{"formula": "PbSe", "case": "atomically thin sheet", "xc": "HSE06@PBE", "E_vac − E_CBM [eV]": 3.01}
{"formula": "tetragonal Co₂HfGa₂", "sg": "I4/mmm, tetragonal", "case": "uniaxial strain ∥ [001]: +2%", "xc": "DFT (PBEsol)", "unit-cell parameter a [Å]": 3.802, "c-axis lattice parameter [Å]": 9.832, "volumetric mass density [g/cm3]": 10.18, "average distance from each atom to its closest neighbor [Å]": 2.417, "shortest center-to-vertex distance in the Hf coordination polyhedron [Å]": 2.939, "maximum first-shell Hf–neighbour separation r_max [Å]": 3.107}
{"formula": "tetragonal Sr₂TaSnO₆", "sg": "P4/mmm, tetragonal", "xc": "MACE-MPA-0 (machine-learned potential)", "atomic volume [Å3/atom]": 13.9}
{"formula": "hexagonal LaPd₅", "sg": "P6/mmm, hexagonal", "xc": "DFT (PBE)", "volumetric mass density [g/cm3]": 9.863, "average distance from each atom to its closest neighbor [Å]": 2.776, "unit-cell parameter a [Å]": 5.384, "c-axis lattice parameter [Å]": 4.501, "mean radius of the first coordination shell around the palladium site [Å]": 2.721, "expt.": "a = 5.3, c = 4.431 Å (diffraction)"}
{"formula": "orthorhombic CaSn", "sg": "Cmcm, orthorhombic", "case": "uniaxial strain ∥ [001]: +2%", "xc": "TPSS", "calculated band gap [eV]": 0.00}
{"formula": "trigonal GaAl₅P₃As₃", "sg": "P3m1, trigonal", "xc": "PET-OMat-S (machine-learned potential)", "formation energy per atom [eV atom⁻¹]": -0.52}
{"formula": "trigonal Ga₃AlN₄", "sg": "P3m1, trigonal", "case": "uniaxial strain ∥ [0001]: +1.6%, transverse dimensions constant", "xc": "PET-OMAD-S (machine-learned potential)", "strain energy Es [meV per atom]": 3.113, "uniaxial stress σ (positive in tension) [GPa]": 5.611}
{"formula": "cubic Ge₃N₄", "sg": "I4̄3d, cubic", "xc": "DFT (PBEsol)", "unit-cell parameter a [Å]": 6.838, "volumetric mass density [g/cm3]": 5.691, "average distance from each atom to its closest neighbor [Å]": 1.858, "expt.": "Ge3N4 (rhombohedral, R-3): density 5.25 g/cm³ (pycnometry)"}
{"formula": "PtTe2", "case": "sheet", "xc": "SevenNet-l3i5 (machine-learned potential)", "average in-plane Young's modulus of the sheet [N/m]": 18.67}
{"formula": "YNi2P2C", "sg": "I4/mmm", "xc": "PET-OMat-S (machine-learned potential)", "minimum optical phonon frequency ω_min at the Γ point (imaginary modes negative) [cm^-1]": -78.57}
{"formula": "monoclinic In₂Al₅", "sg": "C2/m, monoclinic", "case": "-0.5% biaxial strain parallel to (100)", "xc": "DFT (LDA)", "atomic volume [Å3/atom]": 18.7}
{"formula": "TaWN2", "sg": "Cm", "case": "on the lattice of TaNbN2", "xc": "DFT (r2SCAN)", "N(E) within ~0.2 eV of EF [states/eV per atom]": 0.467}